How well do first-principles methods describe Cd3(AsO4)2 (P21/c)?

Volume
- calculated, DFT (r2SCAN): 14.12 Å³/atom
- calculated, r2SCAN+rVV10: 13.77 Å³/atom
- measured: 13.91 Å³/atom (diffraction)